DFT results

Crystal & Symmetry & lab value & Method & Cell volume per atom [Å³ per atom] \\
\hline
ferroelectric sodium nitrite & - & volume = 13.83 Å³/atom (diffraction) & PBE+D3 & 13.3 \\
Ba$_3$Dy$_2$P$_4$S$_{16}$ & Pbcn, #60 & volume = 24.72 Å³/atom (293 K, diffraction) & r2SCAN+D4 & 24.8 \\
CsCdAuS$_2$ & Cmme, #67 & volume = 27.93 Å³/atom (diffraction) & r2SCAN & 28.9 \\
antifluorite sodium selenide & Fm$\bar{3}$m, #225 & volume = 26.31 Å³/atom (diffraction) & vdW-DF3-opt2 & 25.9 \\
AlB2-type vanadium diboride & - & volume = 7.93 Å³/atom (295 K, diffraction) & PET-OMat (a learned potential that was trained on PBE), at its own relaxed structure and not DFT's & 7.9 \\
rock-salt strontium selenide & - & volume = 30.23 Å³/atom (diffraction) & BEEF-vdW & 31.9 \\
spinel CuRh$_2$S$_4$ & - & volume = 16.76 Å³/atom (diffraction) & SCAN & 16.7 \\
phenacite-type lithium tungstate & - & volume = 13.61 Å³/atom (diffraction) & PET-MAD (a learned potential that was trained on r2SCAN), at its own relaxed structure and not DFT's & 13.5 \\
Hg$_3$AsS$_4$Br & P6$_3$mc, #186 & - & rev-vdW-DF2 & 25.3 \\
danburite (CaSi$_2$B$_2$O$_8$) & - & volume = 10.45 Å³/atom (298 K, diffraction) & PBE+D3 & 10.6 \\
beta-FeSe & P4/nmm & volume = 19.68 Å³/atom (293 K, diffraction) & r2SCAN+D4 & 21.4 \\
full-Heusler Ru$_2$TiGe & - & - & PBEsol & 13.6 \\
cubic rubidium hexabromostannate & - & - & r2SCANh & 34.5 \\
θ-iron carbide & - & volume = 9.67 Å³/atom (80 K, diffraction) & PET-OMat (a learned potential that was trained on PBE), at its own relaxed structure and not DFT's & 9.4 \\
C14 zirconium dialuminide & P6$_3$/mmc, #194 & - & r2SCAN & 17.6 \\
Li$_2$In$_2$GeSe$_6$ & Cc, #9 & volume = 25.68 Å³/atom (296 K, diffraction) & vdW-DF2 & 29.0 \\
Pd2ZrGa & Fm-3m & - & HSEsol & 16.0 \\
B2 nitinol & - & TiNi (P21/m): volume = 13.64 Å³/atom (diffraction) & optB86b-vdW & 13.3 \\
orthorhombic chrome carbide & - & volume = 8.98 Å³/atom (diffraction) & rVV10 & 8.9 \\
tetrahedrite Cu$_{12}$Sb$_4$S$_{13}$ & - & volume = 19.00 Å³/atom (295 K, diffraction) & PBEsol & 18.2 \\
potassium hydride (KH) & Fm$\bar{3}$m, #225 & volume = 23.15 Å³/atom (diffraction) & LDA & 20.4 \\
β-NaFeO2-type lithium thiogallate & - & volume = 20.01 Å³/atom (diffraction) & revPBE & 21.3 \\
tetragonal strontium carbide & I4/mmm, #139 & volume = 19.09 Å³/atom (diffraction) & r2SCAN+D3 & 18.8 \\
K$_2$Au$_2$SnS$_4$ & P$\bar{1}$, #2 & volume = 26.85 Å³/atom (diffraction) & optB86b-vdW & 26.7 \\
Heusler Rh2MnGe & Fm-3m & - & PBE0 & 13.8 \\
α-indium(I) chloride & - & volume = 29.56 Å³/atom (diffraction) & SCAN & 29.5 \\
cubic aluminum arsenide & - & volume = 22.67 Å³/atom (diffraction) & HSE06 & 23.0 \\
L12 LuPt3 & Pm-3m & volume = 16.33 Å³/atom (diffraction) & B3LYP & 17.5 \\
CdI2-type cobalt bromide & - & - & r2SCAN0 & 26.2 \\
Zr$_5$Sn$_3$ & P6$_3$/mcm, #193 & - & r2SCAN+rVV10 & 22.6 \\
hexagonal lanthanum oxysulfide & P$\bar{3}$m1, #164 & volume = 19.70 Å³/atom (diffraction) & AM05 & 19.3 \\
body-centered cubic molybdenum & - & volume = 15.57 Å³/atom (diffraction) & r2SCAN, at 300 K with vibrations & 15.7 \\